Computed values

Mg2 O3 Sr1 [Immm] by Boltzmann equation in the hybrid HSE06 => coherence fraction κC/κL at 300 K (HSE06, BTE) 3.62 %, max-to-min anisotropy ratio of the phonon thermal conductivity at 300 K from HSE06 BTE calculations 1.46, HSE06 Boltzmann-transport lattice thermal conductivity κl along the poorest-conducting direction at 300 K 8.67 W/mK, mode-averaged relative phonon linewidth ⟨Γ/ω⟩ (HSE06 + BTE, 300 K) 2.17 %, mean phonon thermal conductivity at 300 K from Boltzmann transport with the HSE06 hybrid functional 10.29 W/mK, HSE06 mean lattice thermal conductivity κ_lat at 300 K including boundary scattering in 20 nm grains 5.4 W/mK
orthorhombic CaTiO3 [Pnma] by Boltzmann equation in the hybrid HSE06 => coherence fraction κC/κL at 300 K (HSE06, BTE) 46.73 %, κ_lat anisotropy (most conductive over least conductive direction) at T = 300 K in HSE06 1.1, lowest principal lattice thermal conductivity κ_lat at T = 300 K with the HSE06 hybrid functional 2.91 W/mK, HSE06 average phonon linewidth-to-frequency ratio at 300 K 7.4 %, mean phonon thermal conductivity at 300 K from Boltzmann transport with the HSE06 hybrid functional 3.01 W/mK; vs measured: thermal conductivity 0.0473 W/(cm K) (317.8 K)
As1 Be2 Ge2 P3 [C2] by Boltzmann equation in the hybrid HSE06 => coherence fraction κC/κL at 300 K (HSE06, BTE) 0.00 %, max-to-min anisotropy ratio of the phonon thermal conductivity at 300 K from HSE06 BTE calculations 1.11, HSE06 Boltzmann-transport lattice thermal conductivity κl along the poorest-conducting direction at 300 K 53.24 W/mK, mode-averaged relative phonon linewidth ⟨Γ/ω⟩ (HSE06 + BTE, 300 K) 0.30 %, κl,avg (HSE06, T = 300 K) 55.7 W/mK
CuAs2O6 [C2/m] by Boltzmann equation in the hybrid HSE06 => coherence fraction κC/κL at 300 K (HSE06, BTE) 2.00 %, HSE06 average phonon linewidth-to-frequency ratio at 300 K 1.1 %
As1 Cd2 Ge2 P3 [C2] by Boltzmann equation in the hybrid HSE06 => coherence fraction κC/κL at 300 K (HSE06, BTE) 0.44 %, max-to-min anisotropy ratio of the phonon thermal conductivity at 300 K from HSE06 BTE calculations 1.11, HSE06 Boltzmann-transport lattice thermal conductivity κl along the poorest-conducting direction at 300 K 11.03 W/mK, mode-averaged relative phonon linewidth ⟨Γ/ω⟩ (HSE06 + BTE, 300 K) 0.78 %, κl,avg (HSE06, T = 300 K) 11.52 W/mK
Ca2 O8 Ru3 [C2/m] by Boltzmann equation in the hybrid HSE06 => coherence fraction κC/κL at 300 K (HSE06, BTE) 2.74 %, mode-averaged relative phonon linewidth ⟨Γ/ω⟩ (HSE06 + BTE, 300 K) 1.12 %
Al1 In2 N3 [Cmc2₁] by Boltzmann equation in the hybrid HSE06 => coherence fraction κC/κL at 300 K (HSE06, BTE) 0.16 %, max-to-min anisotropy ratio of the phonon thermal conductivity at 300 K from HSE06 BTE calculations 1.18, HSE06 Boltzmann-transport lattice thermal conductivity κl along the poorest-conducting direction at 300 K 47.77 W/mK, mode-averaged relative phonon linewidth ⟨Γ/ω⟩ (HSE06 + BTE, 300 K) 0.36 %, κl,avg (HSE06, T = 300 K) 52.81 W/mK
palladous sulfate [P4₂/m] by Boltzmann equation in the hybrid HSE06 => coherence fraction κC/κL at 300 K (HSE06, BTE) 1.29 %, max-to-min anisotropy ratio of the phonon thermal conductivity at 300 K from HSE06 BTE calculations 1.02, HSE06 Boltzmann-transport lattice thermal conductivity κl along the poorest-conducting direction at 300 K 13.62 W/mK, HSE06 average phonon linewidth-to-frequency ratio at 300 K 1.1 %, κl,avg (HSE06, T = 300 K) 13.78 W/mK
Cd4OS3 [P-43m] by Boltzmann equation in the hybrid HSE06 => coherence fraction κC/κL at 300 K (HSE06, BTE) 1.69 %, max-to-min anisotropy ratio of the phonon thermal conductivity at 300 K from HSE06 BTE calculations 1.00, HSE06 Boltzmann-transport lattice thermal conductivity κl along the poorest-conducting direction at 300 K 8.02 W/mK, mode-averaged relative phonon linewidth ⟨Γ/ω⟩ (HSE06 + BTE, 300 K) 1.08 %, mean phonon thermal conductivity at 300 K from Boltzmann transport with the HSE06 hybrid functional 8.02 W/mK, HSE06 mean lattice thermal conductivity κ_lat at 300 K including boundary scattering in 20 nm grains 2.25 W/mK
CuV2O6 [P-1] by Boltzmann equation in the hybrid HSE06 => coherence fraction κC/κL at 300 K (HSE06, BTE) 9.14 %, mode-averaged relative phonon linewidth ⟨Γ/ω⟩ (HSE06 + BTE, 300 K) 3.01 %
SrAl2O4 [P21] by Boltzmann equation in the hybrid HSE06 => coherence fraction κC/κL at 300 K (HSE06, BTE) 22.59 %, max-to-min anisotropy ratio of the phonon thermal conductivity at 300 K from HSE06 BTE calculations 1.19, HSE06 Boltzmann-transport lattice thermal conductivity κl along the poorest-conducting direction at 300 K 2.33 W/mK, mode-averaged relative phonon linewidth ⟨Γ/ω⟩ (HSE06 + BTE, 300 K) 2.38 %, κl,avg (HSE06, T = 300 K) 2.6 W/mK
B1 Cu1 S1 Se1 [Cc] by Boltzmann equation in the hybrid HSE06 => coherence fraction κC/κL at 300 K (HSE06, BTE) 1.84 %, max-to-min anisotropy ratio of the phonon thermal conductivity at 300 K from HSE06 BTE calculations 1.24, HSE06 Boltzmann-transport lattice thermal conductivity κl along the poorest-conducting direction at 300 K 6.41 W/mK, mode-averaged relative phonon linewidth ⟨Γ/ω⟩ (HSE06 + BTE, 300 K) 1.78 %, κl,avg (HSE06, T = 300 K) 7.17 W/mK
NaLuO2 [R-3m] by Boltzmann equation in the hybrid HSE06 => coherence fraction κC/κL at 300 K (HSE06, BTE) 1.89 %, max-to-min anisotropy ratio of the phonon thermal conductivity at 300 K from HSE06 BTE calculations 2.92, HSE06 Boltzmann-transport lattice thermal conductivity κl along the poorest-conducting direction at 300 K 4.36 W/mK, mode-averaged relative phonon linewidth ⟨Γ/ω⟩ (HSE06 + BTE, 300 K) 2.45 %, κl,avg (HSE06, T = 300 K) 9.93 W/mK
Mg1 O4 Zn3 [R3m] by Boltzmann equation in the hybrid HSE06 => coherence fraction κC/κL at 300 K (HSE06, BTE) 1.44 %, max-to-min anisotropy ratio of the phonon thermal conductivity at 300 K from HSE06 BTE calculations 1.40, HSE06 Boltzmann-transport lattice thermal conductivity κl along the poorest-conducting direction at 300 K 29.21 W/mK, mode-averaged relative phonon linewidth ⟨Γ/ω⟩ (HSE06 + BTE, 300 K) 0.80 %, κl,avg (HSE06, T = 300 K) 37.0 W/mK
As1 Gd2 O5 [P4/n] by Boltzmann equation in the hybrid HSE06 => coherence fraction κC/κL at 300 K (HSE06, BTE) 10.24 %, mode-averaged relative phonon linewidth ⟨Γ/ω⟩ (HSE06 + BTE, 300 K) 2.25 %
As1 Cu1 Ga2 S2 [I4̄m2] by Boltzmann equation in the hybrid HSE06 => coherence fraction κC/κL at 300 K (HSE06, BTE) 1.23 %, max-to-min anisotropy ratio of the phonon thermal conductivity at 300 K from HSE06 BTE calculations 1.52, HSE06 Boltzmann-transport lattice thermal conductivity κl along the poorest-conducting direction at 300 K 7.15 W/mK, mode-averaged relative phonon linewidth ⟨Γ/ω⟩ (HSE06 + BTE, 300 K) 1.92 %, κl,avg (HSE06, T = 300 K) 9.64 W/mK
Mo2 O6 Sc1 [P2₁] by Boltzmann equation in the hybrid HSE06 => coherence fraction κC/κL at 300 K (HSE06, BTE) 6.57 %, HSE06 average phonon linewidth-to-frequency ratio at 300 K 1.9 %
orthorhombic magnesium germanium nitride by Boltzmann equation in the hybrid HSE06 => coherence fraction κC/κL at 300 K (HSE06, BTE) 0.43 %, max-to-min anisotropy ratio of the phonon thermal conductivity at 300 K from HSE06 BTE calculations 1.08, HSE06 Boltzmann-transport lattice thermal conductivity κl along the poorest-conducting direction at 300 K 64.21 W/mK, mode-averaged relative phonon linewidth ⟨Γ/ω⟩ (HSE06 + BTE, 300 K) 0.40 %, κl,avg (HSE06, T = 300 K) 67.0 W/mK
Cs2 Mg3 Te4 [Ibam] by Boltzmann equation in the hybrid HSE06 => coherence fraction κC/κL at 300 K (HSE06, BTE) 20.28 %, max-to-min anisotropy ratio of the phonon thermal conductivity at 300 K from HSE06 BTE calculations 1.92, HSE06 Boltzmann-transport lattice thermal conductivity κl along the poorest-conducting direction at 300 K 0.33 W/mK, mode-averaged relative phonon linewidth ⟨Γ/ω⟩ (HSE06 + BTE, 300 K) 3.10 %, κl,avg (HSE06, T = 300 K) 0.50 W/mK
strontium copper tellurate [I4/m] by Boltzmann equation in the hybrid HSE06 => coherence fraction κC/κL at 300 K (HSE06, BTE) 18.80 %, HSE06 average phonon linewidth-to-frequency ratio at 300 K 5.4 %
Cu2ZnGeTe2S2 [C2] by Boltzmann equation in the hybrid HSE06 => coherence fraction κC/κL at 300 K (HSE06, BTE) 1.62 %, max-to-min anisotropy ratio of the phonon thermal conductivity at 300 K from HSE06 BTE calculations 1.15, HSE06 Boltzmann-transport lattice thermal conductivity κl along the poorest-conducting direction at 300 K 4.89 W/mK, HSE06 average phonon linewidth-to-frequency ratio at 300 K 2.4 %, mean phonon thermal conductivity at 300 K from Boltzmann transport with the HSE06 hybrid functional 5.30 W/mK
La2 N3 Si1 [Cmce] by Boltzmann equation in the hybrid HSE06 => coherence fraction κC/κL at 300 K (HSE06, BTE) 19.97 %, mode-averaged relative phonon linewidth ⟨Γ/ω⟩ (HSE06 + BTE, 300 K) 3.51 %
magnesium germanium diphosphide [I4̄2d] by Boltzmann equation in the hybrid HSE06 => coherence fraction κC/κL at 300 K (HSE06, BTE) 0.88 %, max-to-min anisotropy ratio of the phonon thermal conductivity at 300 K from HSE06 BTE calculations 1.14, HSE06 Boltzmann-transport lattice thermal conductivity κl along the poorest-conducting direction at 300 K 23.21 W/mK, mode-averaged relative phonon linewidth ⟨Γ/ω⟩ (HSE06 + BTE, 300 K) 0.67 %, κl,avg (HSE06, T = 300 K) 24.3 W/mK
In3 Ru1 [P4₂/mnm] by Boltzmann equation in the hybrid HSE06 => coherence fraction κC/κL at 300 K (HSE06, BTE) 4.60 %, max-to-min anisotropy ratio of the phonon thermal conductivity at 300 K from HSE06 BTE calculations 1.20, HSE06 Boltzmann-transport lattice thermal conductivity κl along the poorest-conducting direction at 300 K 3.79 W/mK, mode-averaged relative phonon linewidth ⟨Γ/ω⟩ (HSE06 + BTE, 300 K) 1.08 %, κl,avg (HSE06, T = 300 K) 4.28 W/mK; vs measured: thermal conductivity 2 W/(m K) (polycrystal, 290 K, steady state)
S1 Se1 Zn2 [P4̄m2] by Boltzmann equation in the hybrid HSE06 => coherence fraction κC/κL at 300 K (HSE06, BTE) 0.00 %, max-to-min anisotropy ratio of the phonon thermal conductivity at 300 K from HSE06 BTE calculations 1.16, lowest principal lattice thermal conductivity κ_lat at T = 300 K with the HSE06 hybrid functional 16.8 W/mK, mode-averaged relative phonon linewidth ⟨Γ/ω⟩ (HSE06 + BTE, 300 K) 1.40 %, mean phonon thermal conductivity at 300 K from Boltzmann transport with the HSE06 hybrid functional 18.56 W/mK
Ca2 Ir1 O6 Tl1 [C2/m] by Boltzmann equation in the hybrid HSE06 => coherence fraction κC/κL at 300 K (HSE06, BTE) 10.04 %, mode-averaged relative phonon linewidth ⟨Γ/ω⟩ (HSE06 + BTE, 300 K) 4.01 %
N4 Sn1 Sr4 [P1̄] by Boltzmann equation in the hybrid HSE06 => coherence fraction κC/κL at 300 K (HSE06, BTE) 13.65 %, max-to-min anisotropy ratio of the phonon thermal conductivity at 300 K from HSE06 BTE calculations 1.28, lowest principal lattice thermal conductivity κ_lat at T = 300 K with the HSE06 hybrid functional 2.39 W/mK, mode-averaged relative phonon linewidth ⟨Γ/ω⟩ (HSE06 + BTE, 300 K) 2.95 %, mean phonon thermal conductivity at 300 K from Boltzmann transport with the HSE06 hybrid functional 2.64 W/mK
Nd3GaO6 [Cmc21] by Boltzmann equation in the hybrid HSE06 => coherence fraction κC/κL at 300 K (HSE06, BTE) 9.18 %, max-to-min anisotropy ratio of the phonon thermal conductivity at 300 K from HSE06 BTE calculations 1.65, HSE06 Boltzmann-transport lattice thermal conductivity κl along the poorest-conducting direction at 300 K 3.05 W/mK, HSE06 average phonon linewidth-to-frequency ratio at 300 K 2.3 %, κl,avg (HSE06, T = 300 K) 3.94 W/mK
beta′-molybdic oxide by Boltzmann equation in the hybrid HSE06 => coherence fraction κC/κL at 300 K (HSE06, BTE) 21.34 %, max-to-min anisotropy ratio of the phonon thermal conductivity at 300 K from HSE06 BTE calculations 2.42, HSE06 Boltzmann-transport lattice thermal conductivity κl along the poorest-conducting direction at 300 K 3.16 W/mK, mode-averaged relative phonon linewidth ⟨Γ/ω⟩ (HSE06 + BTE, 300 K) 3.37 %, mean phonon thermal conductivity at 300 K from Boltzmann transport with the HSE06 hybrid functional 4.85 W/mK, HSE06 mean lattice thermal conductivity κ_lat at 300 K including boundary scattering in 20 nm grains 3.88 W/mK
Be1 N4 Si2 Zn1 [I4̄] by Boltzmann equation in the hybrid HSE06 => coherence fraction κC/κL at 300 K (HSE06, BTE) 0.22 %, max-to-min anisotropy ratio of the phonon thermal conductivity at 300 K from HSE06 BTE calculations 1.26, HSE06 Boltzmann-transport lattice thermal conductivity κl along the poorest-conducting direction at 300 K 49.51 W/mK, mode-averaged relative phonon linewidth ⟨Γ/ω⟩ (HSE06 + BTE, 300 K) 0.35 %, mean phonon thermal conductivity at 300 K from Boltzmann transport with the HSE06 hybrid functional 53.73 W/mK, HSE06 mean lattice thermal conductivity κ_lat at 300 K including boundary scattering in 20 nm grains 9.58 W/mK
chalcopyrite magnesium germanium diarsenide by Boltzmann equation in the hybrid HSE06 => coherence fraction κC/κL at 300 K (HSE06, BTE) 1.02 %, max-to-min anisotropy ratio of the phonon thermal conductivity at 300 K from HSE06 BTE calculations 1.14, HSE06 Boltzmann-transport lattice thermal conductivity κl along the poorest-conducting direction at 300 K 15.05 W/mK, mode-averaged relative phonon linewidth ⟨Γ/ω⟩ (HSE06 + BTE, 300 K) 0.61 %, κl,avg (HSE06, T = 300 K) 15.8 W/mK
Ba1 N2 Ti1 [P4/nmm] by Boltzmann equation in the hybrid HSE06 => coherence fraction κC/κL at 300 K (HSE06, BTE) 1.93 %, max-to-min anisotropy ratio of the phonon thermal conductivity at 300 K from HSE06 BTE calculations 1.58, HSE06 Boltzmann-transport lattice thermal conductivity κl along the poorest-conducting direction at 300 K 6.73 W/mK, mode-averaged relative phonon linewidth ⟨Γ/ω⟩ (HSE06 + BTE, 300 K) 1.67 %, κl,avg (HSE06, T = 300 K) 9.34 W/mK